## scheelite-type potassium periodate
r²SCAN+D3 results
static permittivity: 5.7
expt.: static permittivity = 5.09 (scheelite structure, polycrystal, 298 K)

## Ba3ZnSb2O9 [P63/mmc]
HSEsol results
static permittivity: 20.4
expt.: static permittivity = 13 (ceramic, at 7.7 GHz)

## scheelite-type NaIO4 [I41/a]
B3LYP results
static permittivity: 9.4
expt.: static permittivity = 6.3 (scheelite structure, polycrystal, 298 K)

## Ba5Nb4O15 [P-3m1]
r²SCAN0 results
static permittivity: 64.8
expt.: static permittivity = 39 (ceramic, at microwave frequency)

## CaSnSiO5 [C2/c]
revPBE+D3 results
static permittivity: 21.1
expt.: static permittivity = 11.4 (polycrystal, microwave dielectric measurement)

## ScF3 [Pm-3m]
r²SCAN0 results
static permittivity: 6.4

## nickel orthoborate (Ni$_3$(BO$_3$)$_2$) [Pnnm]
PBE0 results
static permittivity: 7.4

## Dy3Ga5O12 [Ia-3d]
B3LYP results
static permittivity: 13.4
expt.: static permittivity = 12.15 (ceramic, at 14.6 GHz)

## cubic BaSnO3 [Pm-3m]
HSE06+D3 results
static permittivity: 17.8
expt.: static permittivity = 18 (298 K, at 2.5 MHz)

## trirutile-type nickel tantalate
revPBE+D3 results
remark: D3 may have made this false
static permittivity: 32.7
expt.: static permittivity = 25 (ceramic, at microwave frequencies)

## zinc-blende ZnS [F-43m]
r2SCAN results
static permittivity: 8.4
expt.: static permittivity = 8.1 (zincblende)

## barium azide (Ba(N$_3$)$_2$) [P2$_1$/m]
HSE06+D3 results
static permittivity: 7.1
expt.: static permittivity = 7.7

## paraelectric SbSI [Pnma]
LDA results
static permittivity: 49.2
expt.: SbSI (phase not stated): static permittivity = 2000 (273 K, at 100 kHz)

## delafossite cuprous aluminate [R$\bar{3}$m]
revPBE+D3 results
static permittivity: 9.6
expt.: static permittivity = 9.3 (single crystal, in the basal plane, infrared reflectance and fringe fit)

## CsCl-type TlBr [Pm-3m]
r²SCANh results
static permittivity: 58.1
expt.: static permittivity = 30.3 (298 K, 1 kHz to 10 MHz)

## manganese niobate (MnNb$_2$O$_6$) [Pbcn]
B3LYP results
static permittivity: 24.7
expt.: static permittivity = 22.4 (ceramic, microwave frequency)

## rock-salt AgBr [Fm-3m]
HSEsol results
static permittivity: 13.0
expt.: static permittivity = 13.1 (rock-salt, at 1 MHz)

## xenotime terbium phosphate
revPBE+D3 results
static permittivity: 9.1
expt.: static permittivity = 8.5 (ceramic, microwave frequency)

## rock-salt lithium hydride
PBE0 results
static permittivity: 13.7
expt.: static permittivity = 12.9 (table mostly at 300 K)

## rutile SnO2 [P42/mnm]
PBE+D3 results
static permittivity: 12.7
expt.: static permittivity = 14 (cassiterite, natural mineral, dielectric-liquid separation method)

## cubic strontium fluoride
revPBE results
static permittivity: 8.8
expt.: static permittivity = 6.5 (300 K, at 500 Hz-100 GHz)

## rhombohedral KIO3 [R3m]
HSEsol results
static permittivity: 10.2
expt.: KIO3 (P1): static permittivity = 16.9 (at 2 MHz)

## orthorhombic lead hafnate [Pbam]
revPBE results
static permittivity: 126.0
expt.: static permittivity = 390 (300 K, at 100 kHz)

## trirutile magnesium tantalate
BLYP results
static permittivity: 37.6
expt.: static permittivity = 28 (ceramic, 298 K)

## tetragonal barium peroxide [I4/mmm]
PBE0 results
static permittivity: 15.2
expt.: static permittivity = 10.7 (C11, at 2 MHz)

## LiFePO4 [Pnma]
revPBE results
static permittivity: 11.2

## cubic sodium bromate [P213, cubic]
r²SCAN+rVV10 results
static permittivity: 5.8
expt.: static permittivity = 5.7 (298 K, at 1 kHz, constant stress)

## lawrencite (ferrous chloride) [R$\bar{3}$m]
PBEsol+U results
remark: on the crystal relaxed again in that, with a U of 3.5 eV on Fe; relaxed again into space group R-3m
static permittivity: 6.0

## indium(I) bromide (InBr) [Cmcm]
revPBE+D3 results
static permittivity: 34.7
expt.: static permittivity = 34.7

## Sr3Ga3TaSi2O14 [P321]
PBE0 results
static permittivity: 13.4
expt.: static permittivity = 17.9 (Ca3Ga2Ge4O14 type, single crystal, along c)

## LiGdF4 [I41/a]
HSEsol results
static permittivity: 7.8

## wurtzite ZnO [P63mc]
PBE0 results
static permittivity: 8.4
expt.: static permittivity = 8.8 (longitudinal-mode transducer)